First-principles data

LDA gives AlS in P6₃/mmc, No. 194 (pressure: 1.5 GPa) a lowest optical phonon at the zone centre (negative if imaginary) of 41.17 cm⁻¹.

r²SCAN predicts that Sc₅Nb₂O₁₂ in C2/m, No. 12 has a volume of 11.6 Å³/atom.

GGA-PBEsol gives wurtzite GaN in P6₃mc, No. 186 (shear strain of +4.5% between the [11-20] and [1-100] directions) a calculated band gap of 1.73 eV. Experimentally, unstrained GaN (wurtzite, P63mc) has a band gap of 3.51 eV (2 K).

BEEF-vdW predicts that Mg₂Zn₃HgO₆ in C2, No. 5 has a volume of 11.1 Å³/atom.

GGA-PBEsol predicts that HgBiP in R3m, No. 160 has a lowest optical phonon at the zone centre (negative if imaginary) of 36.41 cm⁻¹.

AM05 predicts that L12 CrNi₃ (+2% uniaxial deformation along [001], cell otherwise fixed) has a net moment of 0.54 μB/atom.

PET-MAD-S 1.6 (machine-learned potential) gives HfTa₂W₃ in Amm2, No. 38 (remark: without LO-TO splitting) a top optical phonon of 183 cm-1.

r2SCANh gives ordered Ga₀.₅Al₀.₅N in P-4m2, No. 115 (+1.6% (001) biaxial strain) a calculated smallest direct gap of 3.859 eV.

r²SCAN predicts that Mg₂Pt₃Si in R-3m, No. 166 has an energy of formation of -0.88 eV/atom.

rev-vdW-DF2 gives Zr₂B in R3m, No. 160 a density of states within about 0.2 eV of the Fermi level of 0.812 states/eV per atom.

EAM (force field) predicts that Mo₄Cu in I4/m, No. 87 has a lowest optical phonon at the zone centre (negative if imaginary) of 153.6 cm⁻¹.

r²SCAN gives Al₂NP in R3m, No. 160 (-3% (0001) biaxial strain) a lattice constant a of 3.354 Å, a lattice constant c of 17.60 Å, a density of 2.875 g/cm³, a mean distance to the nearest neighbour of 2.006 Å, a shortest distance from P to its first shell of neighbours of 2.224 Å and a longest distance from P to its first shell of neighbours of 2.334 Å.